Computed values

tantalum pentoxide (Ta2O5) [Cmmm], (010) surface plane, 19.5 Å film | vdW-DF-cx | calculated E_gap 0.88 eV [lab value: bulk Ta2O5 (phase not stated): band gap = 3.9 eV]
BN [P-6m2], sheet, 2 layers | HSE03 | calculated E_gap 5.54 eV [lab value: BN (P-6m2): optical gap = 5.83 eV (film, 1 layer, UV-vis absorption)]
wurtzite CdS [P63mc], (10-10) surface, 10.9 Å film | HSE06@PBE | calculated E_gap 2.30 eV [lab value: bulk CdS (greenockite, P63mc): band gap = 2.4 eV]
thorium silicate (ThSiO4), (110) film, about 13 Å thick, with S for the outermost O | r2SCAN | calculated E_gap 2.54 eV